First-principles data

Crystal & Symmetry & Case & measured & Method & Remark & Calculated band-gap energy [eV] \\
\hline
Au2RhSc & No. 123 & - & - & optB88-vdW & - & 0.00 \\
BaCsF3 & No. 161 & - & - & DD-r2SCANH+SOC & - & 10.60 \\
AsK4Na2P & No. 187 & - & - & HSE06 & - & 0.82 \\
HfLi2O3 & No. 65 & - & - & HSE06 & - & 5.71 \\
NiSiTa & No. 216 & (001) in-plane biaxial strain of +2% & - & r2SCAN & - & 0.00 \\
Cr6AlSi & P4/mmm & - & - & r2SCAN+rVV10 & doubtful & 0.00 \\
In2AlGaTe4 & P1 & - & - & HSE06 & - & 0.52 \\
NbRu3Ta & No. 63 & - & - & r2SCAN+SOC & - & 0.00 \\
1T-HfSe2 & No. 164 & - & band gap 1.13 eV & GW (G₀W₀@HSE06) & - & 1.26 \\
beta-O3Te & - & (11-20) in-plane biaxial strain of -1.5% & unstrained O3Te (R-3c): optical gap 3.1 eV (at an unstated temperature, by diffuse reflectance) & GW (G₀W₀@HSE06) & - & 4.12 \\
AsB5N3P & No. 44 & +2.25% shear, axes [001] and [100] & - & SG4 & doubtful: the gap is so narrow that the bands may be crossed or inverted & 0.08 \\
Sc2InYN4 & P4mm & - & - & HSE06 & - & 1.42 \\
rhombohedral N3Na & - & - & - & HSEsol & - & 5.38 \\
CuPd2Ti & No. 139 & - & - & r2SCAN+SOC & - & 0.00 \\
Au2HgSiTe4 & No. 121 & - & - & HSE06 & - & 0.00 \\
CdSSeTeZn2 & No. 8 & - & - & HSE06 & - & 1.43 \\